Simulation summary

Task: estimate the Tersoff (force field) result for ordered Ge0.25Si0.75 (P3m1) (at 2 GPa).
Answer: volume 20 Å^3/atom

Task: estimate the MACE-MPA-0 (machine-learned potential) result for the tantalum vanadium oxide Ta3VO10 (Pm) (at 10 GPa).
Answer: volume 13 Å^3/atom

Q: What does PBE+D3(BJ) give for the hafnium telluride HfTe2 (P-3m1)?
A: The volume is 29 Å^3/atom.

Q: What does PBEsol give for Ag3AuI4In4N4 (C2) (+1.2% uniaxial strain along [010])?
A: The volume is 24 Å^3/atom.

Q: What does PBE give for MgAg2 (P63/mmc)?
A: The volume is 20 Å^3/atom.

Q: What does PBEsol give for the Pt-Al compound Pt2Al3 (P-3m1)?
A: The volume is 16 Å^3/atom.

Q: What does PBE give for the calcium cadmium zinc oxide CaCd2ZnO4 (Pm)?
A: The volume is 16 Å^3/atom.

Task: estimate the SevenNet-l3i5 (machine-learned potential) result for ordered Ta0.5Nb0.5P (Imm2) (+0.5% biaxial strain in the (001) plane).
Answer: volume 16 Å^3/atom

Q: What does SevenNet-l3i5 (machine-learned potential) give for GeIrNi3Si3 (Pm)?
A: The volume is 13 Å^3/atom.

Task: estimate the PBE result for CN2Ti3 (P-3m1) (+1.6% biaxial strain in the (0001) plane).
Answer: volume 10 Å^3/atom

Q: What does PET-OMat-S (machine-learned potential) give for ordered Sc0.25Ga0.5Al0.25N (P3m1)?
A: The volume is 12 Å^3/atom.

Q: What does PBEsol give for ordered Sn0.75Si0.25O2 (P2/m)?
A: The volume is 11 Å^3/atom.

Q: What does PBE give for PtPdGeSi (Pm)?
A: The volume is 16 Å^3/atom.

Q: What does rev-vdW-DF2 give for Mo3Se3Te5Ti (P3m1) (+1.5% biaxial strain in the (0001) plane)?
A: The volume is 24 Å^3/atom.

Task: estimate the MACE-MPA-0 (machine-learned potential) result for Cu2H2OS (Pm) (-1.6% biaxial strain in the (001) plane).
Answer: volume 12 Å^3/atom

Task: estimate the PBE result for the tantalum germanide TaGe2 (P6222) (-1.5% biaxial strain in the (10-10) plane).
Answer: volume 16 Å^3/atom
When unstrained TaGe2 (P6222) is measured, the volume is 15.79 Å³/atom (diffraction).

Q: What does PBE give for AsSb (P4/mmm)?
A: The volume is 26 Å^3/atom.
When AsSb (R-3m) is measured, the volume is 25.35 Å³/atom (diffraction).

Q: What does PBEsol give for the sodium thallium selenide NaTlSe2 (I-4m2)?
A: The volume is 25 Å^3/atom.

Q: What does SevenNet-0 (machine-learned potential) give for defect chalcopyrite CdGa2Te4 (-0.75% uniaxial strain along [001])?
A: The volume is 33 Å^3/atom.
Experimentally, unstrained CdGa2Te4 (I-4) has a volume of 31.32 Å³/atom (diffraction).

Task: estimate the LDA result for h-BN (P63/mmc) (-0.5% biaxial strain in the (0001) plane).
Answer: volume 9 Å^3/atom
In experiments on unstrained BN (P63/mmc), the volume is 9.04 Å³/atom (diffraction).

Task: estimate the PET-OMAD-S (machine-learned potential) result for I2Li4Se2Sr (P4/mmm).
Answer: volume 27 Å^3/atom

Task: estimate the PBE result for the tungsten nitride WN2 (Fd-3m) (+1.5% uniaxial strain along [001]).
Answer: volume 26 Å^3/atom
In the lab, unstrained WN2 (R-3m) shows a volume of 13.18 Å³/atom (diffraction).

Q: What does PBE give for AuGaAl (F-43m)?
A: The volume is 19 Å^3/atom.

Q: What does SevenNet-l3i5 (machine-learned potential) give for MnZnOS (P3m1) (-2.25% uniaxial strain along [0001])?
A: The volume is 17 Å^3/atom.